{"formula": "hexagonal titanium trichloride", "sg": "P6_3/m", "xc": "DFT (PBE)", "mean atomic volume [Å^3/atom]": 36.2, "measured": "TiCl3 (R-3): volume = 24.04 Å³/atom (diffraction)"}
{"formula": "orthorhombic cobalt monoboride", "sg": "Pnma", "xc": "r2SCAN meta-GGA", "B0 [GPa]": 326}
{"formula": "trigonal Ni3ZnGa2", "sg": "P-3m1", "xc": "r2SCAN meta-GGA", "mean atomic volume [Å^3/atom]": 11.8}
{"formula": "monoclinic BaB2OF6", "sg": "C2/c", "xc": "DFT (PBE)", "ρ_calc [g/cc]": 3.49, "E_hull (compound itself excluded from the hull) [meV per atom]": 5, "cohesion energy [eV/atom]": 5.61}
{"formula": "rhombohedral Ti3Sn2O8", "sg": "R-3m", "xc": "r²SCAN+rVV10", "heat of formation [eV/atom]": -2.70}
{"formula": "monoclinic KLiBe2H6", "sg": "C2", "xc": "PBEsol, harmonic", "softest optical mode frequency at q = 0 in GGA-PBEsol (negative if unstable) [cm⁻¹]": 157, "ω_max(Γ) (PBEsol, no NAC) [cm⁻¹]": 1913, "minimum phonon wavenumber over wave vectors that double the unit cell (DFT-PBEsol, negative when imaginary) [cm⁻¹]": 59, "ω_max (PBEsol phonons) [cm⁻¹]": 1955, "PBEsol mean phonon frequency ⟨ω⟩ [cm⁻¹]": 773, "ω_upper/ω_lower for the first phonon band gap (PBEsol, 1 if none)": 1.02}
{"formula": "(NH4)2B4O7·H2O", "sg": "Cc", "xc": "HSE06 hybrid DFT", "calculated minimum direct energy gap [eV]": 5.60}
{"formula": "cubic Th6MgZnC2", "sg": "Fm-3m", "xc": "r2SCAN meta-GGA", "modulus of rigidity [GPa]": 49.2, "Young's modulus E [GPa]": 123}